Calculated properties

ordered Mg0.5Zn0.5O [Cmmm], neutral O vacancy defect (site 3 of 4), 24 atoms/cell by LC-ωPBE → calculated widest gap near the Fermi level 6.711 eV, calculated gap between filled and empty levels 6.711 eV [measured: Mg0.5Zn0.5O (alloy, P63mc): band gap = 4.5 eV (film)]
ordered Cd0.875Hg0.125S0.875Se0.125 [Cm], neutral S vacancy defect (site 4 of 5), 32 atoms/cell by RS-DDH → calculated widest gap near the Fermi level 2.299 eV, calculated gap between filled and empty levels 2.299 eV
Pb7F12Cl2 [P-6] by HSE06 → calculated widest gap near the Fermi level 5.373 eV, calculated gap between filled and empty levels 5.373 eV
ordered Hg0.5Zn0.5S [P-4m2] by DD-RSH-CAM → calculated widest gap near the Fermi level 1.871 eV, calculated gap between filled and empty levels 1.871 eV
potassium lanthanum bromide K3LaBr6 [R-3], Sr on the K site (site 1 of 2), 1/12 substitution by DSH → calculated widest gap near the Fermi level 6.407 eV, largest spin moment on one atom 0.106 μB
Ta2O5 (tantalum pentoxide) [Cmmm] by HSE06 → calculated widest gap near the Fermi level 3.570 eV, calculated gap between filled and empty levels 3.570 eV [measured: Ta2O5 (Amm2): band gap = 4.0 eV (powder, diffuse reflectance)]
barium gold oxide BaAu2O2 [Fddd] by HSE06 → calculated widest gap near the Fermi level 2.468 eV, calculated gap between filled and empty levels 2.468 eV
ordered Hf0.75Zr0.25O2 [I-42m] by DD-RSH-CAM → calculated widest gap near the Fermi level 7.354 eV, calculated gap between filled and empty levels 7.354 eV
TiSi2C3 [Cm], neutral interstitial C, 48 atoms/cell by SCAN → calculated widest gap near the Fermi level 1.105 eV, calculated gap between filled and empty levels 1.105 eV
strontium scandium silver telluride SrScAgTe3 [P21/m], Mg on the Ag site, 1/4 substitution by r2SCAN → calculated widest gap near the Fermi level 0.933 eV, calculated gap between filled and empty levels 0.000 eV
lithium aluminum lead oxide LiAlPb2O6 [R3], neutral interstitial O, 40 atoms/cell by LDA → calculated widest gap near the Fermi level 0.530 eV, calculated gap between filled and empty levels 0.530 eV
yttrium scandium aluminum nitride YSc2Al3N6 [P-3m1] by HSE06 → calculated widest gap near the Fermi level 0.951 eV, calculated gap between filled and empty levels 0.951 eV
Cs2MnZnF6 [Fm-3m], Al substituting for Zn, 1 in 4 by r2SCAN (remark: doubtful: the moment doesn't fit the electron count, so bands are partly filled on this k-mesh) → calculated widest gap near the Fermi level 2.642 eV, calculated gap between filled and empty levels 0.000 eV
Ga4BAs5 [R3m], Al on the B site, 1/4 substitution by HISS → calculated widest gap near the Fermi level 1.113 eV, calculated gap between filled and empty levels 1.113 eV
SbSe2 [C2/m], Pb substituting for Sb, 1 in 12 by HSE06+D3(BJ) → calculated widest gap near the Fermi level 1.159 eV, calculated gap between filled and empty levels 0.000 eV
Hg3Zn3S2Se4 [P3m1], neutral Hg-on-Zn antisite (site 3 of 3), 48-atom cell by HISS+SOC → calculated widest gap near the Fermi level 0.849 eV, calculated gap between filled and empty levels 0.849 eV
Sr2SnO4 [P42/ncm], P substituting for O (site 2 of 3), 1 in 16 by HSE06 → calculated widest gap near the Fermi level 1.430 eV, calculated gap between filled and empty levels 0.172 eV, net spin moment of the cell 1 μB, largest spin moment on one atom 0.486 μB [measured: undoped Sr2SnO4 (Cmce): optical gap = 4.6 eV (roughly, at an unstated temperature, by optical absorption)]
yttrium scandium indium nitride Y3Sc2In2N7 [R3m], La on the Y site (site 1 of 3), 1/9 substitution by r2SCAN → calculated widest gap near the Fermi level 1.227 eV, calculated gap between filled and empty levels 1.227 eV
ordered MoS0.75Se0.5Te0.75 [Pm] by GW (G0W0@r2SCAN) → calculated widest gap near the Fermi level 1.111 eV, calculated gap between filled and empty levels 1.111 eV
HP-clinoenstatite magnesium metasilicate, H on the O site (4-fold site), 1/24 substitution by r2SCAN+D3(BJ) → calculated widest gap near the Fermi level 3.577 eV, calculated gap between filled and empty levels 1.775 eV [measured: undoped MgSiO3 (enstatite, Pbca): band gap = 8.8 eV (300 K, normal-incidence specular reflectance)]
YAlO3 (yttrium orthoaluminate) [Pnma], Ca on the Y site, 1/8 substitution by PBEsol (remark: doubtful: the moment doesn't fit the electron count, so bands are partly filled on this k-mesh) → calculated widest gap near the Fermi level 5.697 eV, calculated gap between filled and empty levels 0.000 eV
trirutile-type Bi2MgO6 by HISS (remark: doubtful) → calculated widest gap near the Fermi level 2.319 eV [measured: band gap = 1.8 eV (powder, optical band gap)]
ordered ScTa0.5Nb0.5O4 [P2] by HSE03 → calculated widest gap near the Fermi level 5.020 eV, calculated gap between filled and empty levels 5.020 eV
LiSrHTa2O7 [Ama2], Ru on the Ta site (6-fold site), dopant: Ru, 12.5% by r2SCAN+D3(BJ)-ATM → calculated widest gap near the Fermi level 1.059 eV, calculated gap between filled and empty levels 1.059 eV